Computed values

PBEsol predicts that Ir2RuSi6 in #139 has a calculated energy band gap of 0.00 eV.
PBE predicts that As substituting for S in MgCd2SSe2 in Imm2 (under -1.2% of biaxial strain in the (001) plane (on the ordered crystal's own axes), 1 in 5) has a length of lattice vector a of 4.209 Å, a b of 12.64 Å, a c of 6.190 Å, an average of the 4 shortest interatomic distances from the doping site of 2.612 Å and a change in average atomic volume of 0.995 %.
PET-OMAD-S (machine-learned potential) gives N3NbTiZr in #44 a ΔEf of -1.69 eV/atom.
rev-vdW-DF2 gives a 2D sheet of BrIn in #63 (1L) a calculated energy band gap of 2.54 eV. Experimentally, BrIn (Cmcm) has a band gap of 2.13 eV (an indirect exciton gap, at 2 K, by wavelength-modulated absorption, on a single crystal).
PBEsol gives AlCd2In3O8 in #166 (remark: doubtful) a hole effective mass (harmonic mean over directions) of 1.569 m₀.
PBE predicts that Cs3Ga4RbS8 in #5 has a ΔEf of -1.06 eV/atom.
r2SCAN+rVV10 predicts that Al2Ir in #123 has a DOS near EF (about ±0.4 eV) of 0.280 states/eV per atom.
PBE gives N4ScTi3 in #221 a maximum phonon frequency at Γ (simulation cell) of 617.1 cm^-1 and a ΔH_mix relative to ScN (Fm-3m) and TiN (Fm-3m) of 30.87 meV/atom.
MACE-MPA-0 (machine-learned potential) gives a (11-20)-oriented surface of CuPt-ordered AsGa2P (7.8-Å-thick slab) a surface energy of 0.62 J/m².
PBEsol gives a (100)-oriented surface of Al2NiPt in #139 (6.2-Å-thick slab) an electron work function of 4.87 eV.
r2SCAN+rVV10 predicts that a neutral vacant O site (site 2 of 3) in yavapaiite-type BaO8P2Sn (36-site supercell, all Δμ = 0 relative to the elemental phases) has a defect formation energy of 4.27 eV.
HSE06 predicts that In3P2Sb in #44 has a calculated Eg^dir of 0.679 eV.